Calculated properties

Crystal; Space group; Case; Theory; Remark; Result; observed
ordered Bi2Se0.5Te2.5; -; two-dimensional crystal, uniaxial strain of +2.4% in the sheet plane, transverse to the shortest primitive vector; PBE; -; electron affinity 4.63 eV; -
ordered Hf0.5Ti0.5S2; I-4m2; (100)-plane biaxial strain: +0.5%; r2SCAN; -; volume 22.0 Å³ per atom; -
MgSiO3; Cm; at 2.5 GPa; PET-OMat-S (machine-learned potential); -; volume 10.2 Å³ per atom; MgSiO3 (Pbca) at ambient pressure: volume 10.42 Å³/atom (diffraction)
RbAlSiO4; P63; fixed KAlSiO4 cell; r2SCAN; -; hole mass (harmonic mean over directions) 1.997 m_e; -
Hg3Se2Te; P-3m1; fixed Pb3Se2Te cell; HSE06; -; calculated band gap 0.00 eV; -
indium gallium aluminum antimonide InGaAlSb3; P63mc; -; PET-OMat-S (machine-learned potential); -; lowest optical phonon at the zone centre (negative if imaginary) 23.82 cm⁻¹; -
hexagonal WSi2; P6222; -; PBEsol; -; "lattice constant a 4.578 Å; lattice constant c 6.607 Å; density 9.970 g/cm³; mean distance to the nearest neighbour 2.563 Å"; a = 4.61, c = 6.415 Å (hexagonal C40), density 10.12 g/cm³ (CrSi2 type (C40), X-ray density)
potassium lanthanum zirconium oxide K2La2Zr3O10; I4/mmm; -; PBE; doubtful; hole mass (harmonic mean over directions) 2.112 m_e; -
IrNiGeSi; Pm; -2.25% biaxial strain parallel to (001), zero out-of-plane strain; SCAN; -; density of states within about 0.2 eV of the Fermi level 0.320 states/eV per atom; -
tin tungsten oxide SnWO5; Cm; under an applied pressure of 5 GPa; PET-OMat-S (machine-learned potential); -; volume 12.8 Å³ per atom; -
ordered W0.25Mo0.75Te2; Pm; (001)-plane biaxial strain: -1.5%; PBE+D3(BJ); -; "density of states within about 0.4 eV of the Fermi level 0.343 states/eV per atom; energy relative to the unstrained cell 5.539 meV/atom; mean in-plane stress, positive in tension -2.285 GPa"; -
Pb2SSe; -; sheet; AM05; -; mean in-plane Young's modulus of the sheet 49.89 N/m; -
In2AlP2As; Imm2; -2% uniaxial strain parallel to [010]; GLLB-SC; -; hole mass (harmonic mean over directions) 0.260 m_e; -
MoZr2C2N; P3m1; -; PW91; -; calculated band gap 0.00 eV; -
ordered AgTa0.5Nb0.5O3; R3; -; PBE; without LO-TO splitting; highest zone-center phonon 865 cm⁻¹; -
yttrium gallium nitride YGa2N3; P3m1; -; PBE; -; electron effective mass 0.16 electron masses; -